DFT results

MnNdSbO (space group P4/nmm)
functional: r²SCAN
average volume per atom: 20.9 A^3/atom

ZrAu2Zn3 (space group P6/mmm)
functional: r²SCAN
average volume per atom: 16.8 A^3/atom

Ru2MgY3 (space group P4/mmm)
functional: r²SCAN
average volume per atom: 22.6 A^3/atom

Ag2In2GeSe6 (space group Cc)
functional: r2SCAN+rVV10
average volume per atom: 26.1 A^3/atom
expt.: volume = 25.76 Å³/atom (diffraction)

Ni6ScGe6 (space group Immm)
functional: r²SCAN
average volume per atom: 13.2 A^3/atom
expt.: Ni6ScGe6 (P6/mmm): volume = 13.41 Å³/atom (diffraction)

RaAg2GeSe4 (space group I222)
functional: r2SCAN+rVV10
average volume per atom: 27.3 A^3/atom

In2RuSc2 (space group I4/mmm)
functional: r²SCAN
average volume per atom: 20.7 A^3/atom

C4H2CoN2O5S (space group P21)
functional: r2SCAN+rVV10
average volume per atom: 10.8 A^3/atom

Al2Au4Hf (space group R-3m)
functional: r²SCAN
average volume per atom: 18.1 A^3/atom

Al2AuMg6 (space group P-62m)
functional: r²SCAN
average volume per atom: 20.0 A^3/atom

BiLa3O4Br4 (space group Pmm2)
functional: r2SCAN+rVV10
average volume per atom: 21.2 A^3/atom

C9H5F3Hg (space group P212121)
functional: r2SCAN+rVV10
average volume per atom: 11.7 A^3/atom

Pb2Cs2Te2Se (space group C2/m)
functional: r2SCAN+rVV10
average volume per atom: 43.2 A^3/atom

RuHF5 (space group C2/c)
functional: r2SCAN+rVV10
average volume per atom: 11.7 A^3/atom

CuBa2NaH6 (space group Fm-3m)
functional: r²SCAN
average volume per atom: 13.4 A^3/atom

In2PtBa2 (space group C2/m)
functional: r²SCAN
average volume per atom: 32.9 A^3/atom